Calculated properties

β-LiAl [Fd-3m], -0.75% biaxial strain in the (001) plane / DFT-PBEsol / cell volume per atom: 15.7 Å³ per atom
AgInSe2 [I4/mcm] / DFT-r2SCAN / cell volume per atom: 23.8 Å³ per atom; vs expt.: AgInSe2 (I-42d): volume 27.27 Å³/atom (diffraction)
lonsdaleite Ge / revPBE / cell volume per atom: 25.2 Å³ per atom; vs expt.: Ge (Fd-3m): volume 22.64 Å³/atom (298 K, diffraction)
Zr2N2S [P63/mmc] / PET-OMAD-S (machine-learned potential) / cell volume per atom: 14.2 Å³ per atom; vs expt.: volume 14.47 Å³/atom (diffraction)
Hg2NBr [R3m], at 2 GPa / PBE+D3(BJ) / cell volume per atom: 23.1 Å³ per atom
Zr3Al [P63/mmc] / DFT-r2SCAN / cell volume per atom: 21.1 Å³ per atom; vs expt.: Zr3Al (Pm-3m): volume 21.18 Å³/atom (diffraction)
SrFePbBi [I4/mmm] / DFT (LDA) (remark: not the ground state) / cell volume per atom: 25.8 Å³ per atom
WSi [P-6m2] / DFT-PBEsol / cell volume per atom: 14.7 Å³ per atom